Calculated properties

| crystal | symmetry | case | functional | remark | result | measured |
|---|---|---|---|---|---|---|
| CaTiNi2 | P4/mmm, tetragonal | - | HSE | doubtful: it includes the strain energy of another functional's geometry | formation energy -0.18 eV/atom | - |
| Sr2IrBiO6 | P-1, triclinic | at the lattice parameters of Ba2IrBiO6 | r²SCAN | doubtful | net magnetic moment 0.20 μB/atom | - |
| Ni3Au3Ag2 | Fmm2 | - | GGA-PBEsol | doubtful | net magnetic moment 0.12 μB/atom | - |
| Hg3Ag | Cmmm | - | PET-OMat-S (machine-learned potential) | - | formation energy 0.09 eV/atom | - |
| MgPb2SnSe4 | C2/m, monoclinic | - | GGA-PBEsol | - | bulk modulus 55 GPa | - |
| Cu2ScGaSe4 | I-42m, tetragonal | - | N12 | - | hole mass (harmonic mean over directions) 0.852 m_e; shear modulus (Hill average) 15.96 GPa; Young's modulus (Hill average) 44.19 GPa; elastic constant C11 79.11 GPa; elastic constant C12 65.11 GPa | - |
| TaNbO2Br4I2 | Cm | +1.6% uniaxial strain along [001] | r2SCAN+rVV10 | - | volume 27.9 Å³/atom | - |
| Ba3Y2S6 | I4/mmm, tetragonal | - | GGA-PBEsol | - | volume 29.3 Å³/atom | - |
| 3R-molybdenum diselenide | - | - | GFN1-xTB (tight binding) | doubtful: it relaxed to a cell whose proportions differ from the given one's by over 8% | calculated band gap 1.00 eV | MoSe2 (3-layer polytype, R3m): optical gap = 1.51 eV (nanostructure, 2 layers, photoluminescence) |
| Nb2RuAl3 | P63/mmc, hexagonal | - | GGA-PBEsol | - | bulk modulus 178 GPa | - |
| Ag2CdSnS4 | Pm | +4.5% uniaxial strain along [100], other dimensions held | r2SCAN+rVV10 | - | energy relative to the unstrained cell 12.78 meV/atom; uniaxial stress, positive in tension 3.652 GPa | - |
| Al5PN2Sb2 | Imm2 | - | TPSS | - | density of states within about 0.2 eV of the Fermi level 0.293 states/eV per atom | - |